Calculated properties

Compound  Space group  Case  Theory  Remark  Result  observed
Zr2AlN3  Immm  -  DFT (PBEsol)  -  density of states within about 0.2 eV of the Fermi level 0.247 states/eV per atom  -
CaHfPt2Sn  I-4m2  -  hybrid DFT (HSE06)  -  density of states within about 0.2 eV of the Fermi level 0.509 states/eV per atom  -
PtGe4S2Se3  R3m  -  DFT (PBEsol)  -  density of states within about 0.2 eV of the Fermi level 0.457 states/eV per atom  -
Ta2N  P63/mmc  -  TM  -  density of states within about 0.2 eV of the Fermi level 0.503 states/eV per atom  -
Hf2NbSe2Te4  P3m1  +0.5% uniaxial strain along [11-20]  r2SCAN+D3(BJ)  -  density of states within about 0.2 eV of the Fermi level 0.372 states/eV per atom; energy relative to the unstrained cell 0.162 meV/atom; uniaxial stress, positive in tension 0.397 GPa  -
Y3ZrN4  Cmmm  -  hybrid DFT (HSE06)  -  density of states within about 0.2 eV of the Fermi level 0.130 states/eV per atom  -
BaWAs3  C2/m  at 4.5 GPa  DFT (PBEsol)  -  density of states within about 0.2 eV of the Fermi level 0.361 states/eV per atom  -
HfTiMoPt  P4mm  -  hybrid DFT (HSE06)  -  density of states within about 0.2 eV of the Fermi level 0.487 states/eV per atom; mean Fermi velocity 4.991 10⁵ m/s  -
NiAlGe  F-43m  -  r2SCAN+SOC  -  density of states within about 0.2 eV of the Fermi level 0.332 states/eV per atom; mean Fermi velocity 9.140 10⁵ m/s  -
VNiC  P-62m  on the lattice of TiNiC  LDA+SOC  -  density of states within about 0.2 eV of the Fermi level 0.981 states/eV per atom; largest spin moment on one atom 0.001 μB  -
MnIr3  Pm-3m  -  rMS-RPBEl  -  density of states within about 0.2 eV of the Fermi level 0.959 states/eV per atom; mean Fermi velocity 3.888 10⁵ m/s; spin polarisation near the Fermi level 59.11 %; largest spin moment on one atom 2.817 μB  -
antiperovskite Co4N  -  +2.4% biaxial strain in the (001) plane, other dimensions held  DFT-LDA  -  density of states within about 0.2 eV of the Fermi level 1.467 states/eV per atom; spin polarisation near the Fermi level -77.86 %; largest spin moment on one atom 1.870 μB  Co4N (Pm-3m): ordered moment 1.48 μB (film, for Co, 300 K, XMCD)
IrPdZnGa  F-43m  -  mBEEF  -  density of states within about 0.2 eV of the Fermi level 0.370 states/eV per atom; mean Fermi velocity 6.348 10⁵ m/s  -
Sc2SnSe  R-3m  -  LDA (VWN)  -  density of states within about 0.2 eV of the Fermi level 0.713 states/eV per atom; mean Fermi velocity 3.079 10⁵ m/s  -
Mo6PtGa  Pm-3  -  DFT (PBEsol)  doubtful  density of states within about 0.2 eV of the Fermi level 0.689 states/eV per atom  -
ZnAu2Sn  Fm-3m  on the lattice of MgAu2Sn  HISS+SOC  -  density of states within about 0.2 eV of the Fermi level 0.394 states/eV per atom; mean Fermi velocity 11.67 10⁵ m/s  -